Q: What does MACE-MPA-0 (machine-learned potential) give for Fe5Co3Pt2 (P4/mmm) (-2% biaxial strain in the (001) plane)?
A: The cell volume per atom is 12.5 Å³/atom.

Task: estimate the MACE-MPA-0 (machine-learned potential) result for BAlSb2 (P-4m2).
Answer: cell volume per atom 23.8 Å³/atom

Q: What does DFT (LDA) give for ordered Hf0.5Ti0.5OsAs (Amm2) (-0.5% biaxial strain parallel to (100))?
A: The cell volume per atom is 15.2 Å³/atom.

Q: What does MACE-MPA-0+D3(BJ) (machine-learned potential) give for B2AsSb (P-4m2)?
A: The cell volume per atom is 15.6 Å³/atom.

Task: estimate the optB88-vdW result for TiO2-II (Pbcn) ([001] axis strained uniaxially by +0.8%).
Answer: cell volume per atom 10.5 Å³/atom
Experimentally, unstrained TiO2 (P42/mnm) has a volume of 10.41 Å³/atom (diffraction).

Task: estimate the DFT-PBEsol result for Ti3NbCo8 (P-4m2).
Answer: cell volume per atom 11.8 Å³/atom

Task: estimate the PET-OMat-S+D3(BJ) (machine-learned potential) result for BiSbSe3 (Cm) (6 GPa).
Answer: cell volume per atom 23.6 Å³/atom

Task: estimate the DFT-PBEsol result for Ge3SeTe2 (C2/m) (3 GPa).
Answer: cell volume per atom 23.1 Å³/atom

Q: What does DFT-PBE give for ordered Sn0.25Si0.25Ge0.5 (R3m) (-1% biaxial strain parallel to (0001))?
A: The cell volume per atom is 25.7 Å³/atom.

Task: estimate the r2SCAN+rVV10 result for HfCo2Si2 (I4/mmm).
Answer: cell volume per atom 13.0 Å³/atom

Q: What does vdW-DF-cx give for Ge3Ga2Te6 (R3m) (-2% biaxial strain parallel to (0001))?
A: The cell volume per atom is 27.1 Å³/atom.

Q: What does DFT-PBE give for Li2TiMoO6 (R3) (-1.5% biaxial strain parallel to (11-20))?
A: The cell volume per atom is 10.2 Å³/atom.

Q: What does GFN1-xTB (tight binding) give for GeSi11 (P3m1)?
A: The cell volume per atom is 22.2 Å³/atom.

Q: What does PET-OMat-S (machine-learned potential) give for NiO (P4_2/mmc)?
A: The cell volume per atom is 10.5 Å³/atom.
Experiment gives NiO (Fm-3m) a volume of 9.12 Å³/atom (diffraction).

Task: estimate the DFT-r2SCAN result for LiInSe2 (I4/mcm).
Answer: cell volume per atom 24.0 Å³/atom

Q: What does Tersoff (force field) give for zinc-blende Si0.5Ge0.5 ([111] axis strained uniaxially by -1%)?
A: The cell volume per atom is 21.1 Å³/atom.